Relaxed structures from a DFT study of Cl on As's site in GaAs (F-43m)

They can include metastable forms and reference structures, such as a clean host or a free molecule. Learned potentials proposed many of the starting structures, and made any amorphous part.

A periodic cell (As26ClGa27), relaxed in r2SCAN with forces of up to 0.17 eV/Å left:
54
Lattice="-8.502 0 8.502 0 8.502 8.502 -8.502 8.502 0" pbc="T T T"
Ga -2.746 0.102 2.847
Ga -5.654 2.844 2.847
Ga -2.775 5.618 2.864
Ga -5.464 8.185 3.036
As -9.718 10.077 4.071
As -4.229 4.238 4.274
As -7.09 6.999 4.346
Ga -0.012 5.623 5.622
Ga -8.503 8.601 5.604
Ga -8.487 2.868 5.687
Ga -5.638 5.62 5.729
Ga -11.326 5.739 5.676
Ga -11.323 11.299 5.679
Ga -5.656 0.102 5.752
As -9.96 7.243 7.046
As -7.135 4.319 7.12
As -4.245 7.099 7.094
As -7.067 9.951 7.083
As -9.92 12.745 7.083
As -12.934 10.078 7.283
Ga -0.191 8.182 8.311
Ga -8.56 5.814 8.445
Ga -11.315 2.868 8.519
Ga -2.877 5.624 8.488
Ga -5.659 8.536 8.51
Ga -11.403 8.603 8.502
Ga -8.496 11.349 8.506
Ga -5.658 14.145 8.508
Ga -6.092 3.057 8.947
As -9.881 4.318 9.872
As -12.659 6.996 9.911
As -7.08 7.137 9.925
Cl -15.578 8.942 9.922
As -4.23 9.949 9.92
As -9.92 9.952 9.934
As -7.075 12.749 9.93
As -9.992 15.499 9.944
As -12.776 12.832 9.985
Ga -8.054 3.058 10.912
Ga -8.496 8.536 11.343
Ga -11.343 11.376 11.329
Ga -8.494 14.146 11.348
Ga -5.593 5.831 11.408
As -12.771 9.942 12.738
As -15.517 12.834 12.73
As -9.91 7.098 12.758
As -7.085 9.95 12.772
As -9.937 12.766 12.786
As -12.689 15.754 12.815
Ga -11.336 8.51 14.169
Ga -14.176 11.38 14.166
As -15.564 15.499 15.512
As -9.897 9.93 15.609
As -12.716 12.768 15.571

A periodic cell (As26ClGa27, charge -2), relaxed in r2SCAN with forces of up to 0.21 eV/Å left:
54
Lattice="-8.502 0 8.502 0 8.502 8.502 -8.502 8.502 0" pbc="T T T"
Ga -0.177 0.436 0.409
Ga -8.216 10.432 2.539
Ga -6.089 8.952 3.01
As -4.232 4.274 4.209
As -9.901 9.799 4.218
As -7.15 7.075 4.296
Ga -2.663 2.892 5.491
Ga -5.667 5.693 5.627
Ga -14.217 8.488 5.73
Ga -8.58 8.421 5.757
As -12.513 9.925 6.853
As -7.084 4.262 7.046
As -4.255 7.088 7.079
As -7.107 9.909 7.081
As -9.88 12.778 7.059
As -9.956 7.001 7.186
Ga -5.28 3.066 8.12
Ga -11.341 2.906 8.531
Ga -2.805 5.691 8.488
Ga -14.206 5.811 8.544
Ga -5.684 8.507 8.506
Ga -8.501 11.344 8.504
Ga -8.526 5.569 8.59
Ga -11.39 8.481 8.553
Cl -14.594 9.588 8.933
As -7.091 7.063 9.925
As -9.914 9.913 9.922
As -4.261 9.909 9.934
As -12.71 12.767 9.923
As -7.105 12.785 9.932
As -9.782 4.062 10.048
As -9.981 15.576 9.974
As -12.844 7.2 10.062
Ga -11.312 5.664 11.238
Ga -5.681 11.345 11.329
Ga -8.516 8.481 11.353
Ga -11.334 11.306 11.357
Ga -14.257 14.077 11.363
Ga -8.545 14.166 11.368
Ga -11.442 16.923 11.404
As -15.709 12.577 12.623
As -9.92 7.051 12.756
As -7.087 9.914 12.755
As -12.751 9.953 12.818
As -9.945 12.747 12.783
As -12.855 15.506 12.799
Ga -11.325 8.496 14.153
Ga -8.523 11.306 14.173
Ga -14.196 11.413 14.174
Ga -11.385 14.146 14.221
Ga -16.905 14.174 14.152
As -9.987 9.948 15.585
As -12.824 12.8 15.664
As -15.724 15.711 15.691
